Computed values

PBEsol run on orthorhombic Ag₂Te₂O₇ (Imma), biaxially strained by +1.5% in the (001) plane finished: energy relative to the unstrained cell = 3.473 meV/atom, mean in-plane stress, positive in tension = 3.101 GPa
TM run on monoclinic MgCdSn₄O₆ (Pm), biaxially strained by +2% in the (001) plane finished: calculated smallest direct gap = 1.102 eV
vdW-DF-cx run on Ca3Ta2O3Te4 (P63) (remark: doubtful: it includes the strain energy of another functional's geometry) finished: formation energy = -1.77 eV/atom
PBEsol+DMFT run on trigonal CoAuCuBi₃ (P-3m1) finished: largest lasting moment of a d shell in the paramagnet = 0.345 μB, largest instantaneous moment of a d shell = 1.421 μB, mass enhancement of the quasiparticles = 1.362
r2SCAN run on cubic MgMnCuPt (F-43m) (remark: not the ground state) finished: net magnetic moment = 1.08 μB/atom
PBEsol+DMFT run on monoclinic IrNiAg₃Ru₂ (Cm) finished: largest lasting moment of a d shell in the paramagnet = 0.662 μB, largest instantaneous moment of a d shell = 1.682 μB, mass enhancement of the quasiparticles = 1.584
r2SCAN run on tetragonal Nb₄W (I4/m) finished: volume = 17.5 Å³/atom
MACE-MPA-0 (machine-learned potential) run on tetragonal CoPd₄Ga₅ (P4/mmm) finished: shear modulus (Hill average) = 25.92 GPa, Young's modulus (Hill average) = 72.90 GPa, elastic constant C11 = 153.0 GPa, elastic constant C12 = 106.0 GPa, elastic constant C13 = 126.2 GPa, elastic constant C33 = 151.6 GPa
HSE06+D3(BJ) run on orthorhombic CdSn₃Zn₂O₆ (Cmm2), constrained to the MgSn₃Zn₂O₆ lattice finished: calculated smallest direct gap = 0.504 eV
MACE-MPA-0 (machine-learned potential) run on rhombohedral Ru₃Ir₂Ni₂ (R-3m), biaxially strained by +2% in the (10-10) plane finished: energy relative to the unstrained cell = 16.25 meV/atom, mean in-plane stress, positive in tension = 9.379 GPa
r2SCAN+rVV10 run on 1T-vanadium(IV) telluride, biaxially strained by -1.5% in the (0001) plane (remark: doubtful) finished: volume = 26.2 Å³/atom; vs expt.: unstrained VTe2 (C2/m): volume 24.47 Å³/atom (diffraction)
HISS run on Zr8Ir5RhCo2 (Cm) finished: density of states within about 0.4 eV of the Fermi level = 0.432 states/eV per atom
PBEsol run on tetragonal MnCo₅Al₄ (P4/mmm), at 5 GPa finished: volume = 11.0 Å³/atom
HSE06 run on trigonal Ir₂Ni (P-3m1) finished: volume = 13.0 Å³/atom
PBEsol run on NaPdAu3C6N6 (P312), at 4 GPa (remark: doubtful: the average over energy may be far from the value at the Fermi level itself, and can even change the other way) finished: density of states within about 0.4 eV of the Fermi level = 0.334 states/eV per atom
HSE06 run on rhombohedral Cu₂PdSn (R3m), at 2.5 GPa finished: density of states within about 0.2 eV of the Fermi level = 0.275 states/eV per atom
CHGNet 0.3.0 (machine-learned potential) run on β-chromium heminitride (P-31m), -0.8% uniaxial strain parallel to [0001] finished: energy relative to the unstrained cell = 0.175 meV/atom, uniaxial stress, positive in tension = -0.682 GPa
PBEsol run on monoclinic Hg₅S₂Se₂Te (C2/m) finished: density of states within about 0.2 eV of the Fermi level = 0.391 states/eV per atom
r2SCAN+rVV10 run on hexagonal ZrCr₂AlC₂ (P6₃/mmc) finished: net magnetic moment = 0.64 μB/atom
rMS-RPBEl run on rhombohedral potassium azide (R-3m) finished: hole mass (harmonic mean over directions) = 2.906 m_e
SevenNet-0 (machine-learned potential) run on tetragonal NbSn (I4/mmm), +0.8% uniaxial strain parallel to [001] finished: energy relative to the unstrained cell = 0.483 meV/atom, uniaxial stress, positive in tension = 0.807 GPa
r2SCAN run on tetragonal Zr₃Co₂Cu (P4/mmm), biaxially strained by +0.5% in the (001) plane finished: volume = 16.4 Å³/atom
BLYP run on tetragonal MgFeSn (P4/nmm), parallel (FM) spin order finished: volume = 20.1 Å³/atom
PBEsol run on zeta′-Au₅Sn, biaxially strained by -3% in the (11-20) plane finished: volume = 17.6 Å³/atom; vs expt.: unstrained Au5Sn (R32): volume 17.88 Å³/atom (diffraction)